formula	symmetry	case	measured	method	remark	result
ScInN2	Cmmm	1 + 1 superlattice	-	DFT (PBEsol)	-	volume 15 Å^3/atom
LaZr$_{2}$Si	Cmcm	-	-	PET-MAD-S 1.6 (machine-learned potential)	-	formation energy per atom -0.5 eV per atom
Fe$_{3}$CuBi$_{4}$Te$_{4}$	Pm	-	-	SevenNet-0 (machine-learned potential)	not the ground state; doubtful: it relaxed to a cell whose proportions differ from the given one's by over 8%	Debye temperature from elastic constants 92.74 K
Cr2B	I4/mcm	-	-	r2SCAN meta-GGA	-	formation energy per atom -0.2 eV per atom
NiAs-type scandium monotelluride	-	-	-	SCAN	-	density of states within about 0.4 eV of the Fermi energy 0.745 states/eV per atom
CrHfN$_{2}$	I4$_{1}$/amd	-	-	DFT-LDA	-	net magnetic moment μ 0.6 Bohr magnetons per atom
Sc$_{3}$InSe$_{3}$S$_{3}$	R3	1 + 1 superlattice	-	r2SCAN meta-GGA	-	formation energy per atom -1.7 eV per atom
HfZrAl$_{3}$	Cc	2 + 2 superlattice	-	DFT (PBEsol)	-	density of states within about 0.4 eV of the Fermi energy 0.553 states/eV per atom
NbNi$_{2}$	Immm	-	-	DFT (PBEsol)	-	volume 13 Å^3/atom
Mn$_{2}$FeIr$_{2}$CoAlGa	Pmm2	1 + 1 superlattice	-	r2SCAN meta-GGA	-	net magnetic moment μ 1.4 Bohr magnetons per atom
Pt$_{2}$Co$_{3}$Cu$_{3}$	R-3m	2 + 2 superlattice	-	DFT (PBEsol)	-	near-E$_{F}$ spin polarization -45.48 %; maximum spin magnetic moment on a single atom 1.725 μ_B
MgMnSe$_{2}$	P4/nmm	4 + 4 superlattice	-	r2SCAN meta-GGA	not the ground state	net magnetic moment μ 1.2 Bohr magnetons per atom
ordered Mn$_{2}$FeAl$_{0.5}$Ga$_{0.5}$	Pmmm	1 + 1 superlattice	-	PBEsol+DMFT	-	largest paramagnetic-state d-shell local moment at long times 2.016 μ_B; largest equal-time local magnetic moment of any d shell 2.704 μ_B
ordered NbTiMo$_{0.5}$W$_{0.5}$Co	P4mm	1 + 1 superlattice	-	DFT (PBEsol)	-	density of states within about 0.4 eV of the Fermi energy 0.906 states/eV per atom
ordered RbSr$_{0.5}$Ca$_{0.5}$As$_{0.5}$P$_{0.5}$	Pmm2	1 + 1 superlattice	-	BEEF-vdW	-	bulk modulus B$_{0}$ 20 GPa
Pb2Sn4S4TeSe	Cm	1 + 1 superlattice	-	DFT-LDA	doubtful: it includes the strain energy of another functional's geometry	formation energy per atom -0.4 eV per atom
Mg$_{4}$PdPtCu$_{6}$	R-3m	2 + 2 superlattice	-	r2SCAN meta-GGA	-	formation energy per atom -0.3 eV per atom
4H-silicon carbide	-	-	band gap 3.1 eV (4H, 298 K)	HSE06 hybrid DFT	-	calculated band gap 3.2 eV
MgIrRuCoC	Pmmm	1 + 1 superlattice	-	MACE-MPA-0 (machine-learned potential)	-	formation energy per atom -0.1 eV per atom
C15 TaV$_{2}$	Fd-3m	-	-	r2SCAN meta-GGA	-	formation energy per atom -0.1 eV per atom
Po3Bi2	-	sheet, two layers, parallel, Po over a deeper Po	-	r2SCAN+D3(BJ)	-	calculated E$_{g}$ (direct) 0.512 eV
Rb2Pt3S4	Fmmm	-	volume 25.59 Å³/atom (diffraction)	DFT (PBEsol)	-	volume 25 Å^3/atom
LaGaTeSe	Pm	4 + 4 superlattice	-	HSE06 hybrid DFT	-	onset of the high-absorption region (α ≥ 10/μm) 2.152 eV; reflectivity at 589 nm 40.72 %; index of refraction at 589 nm 4.500; optical constant k at λ = 589 nm 0.341; index of refraction at 193 nm 1.360; optical constant k at λ = 193 nm 2.418
ordered Ba$_{0.25}$Sr$_{0.75}$InP	I4mm	-	-	DFT (PBEsol)	-	formation energy per atom -0.7 eV per atom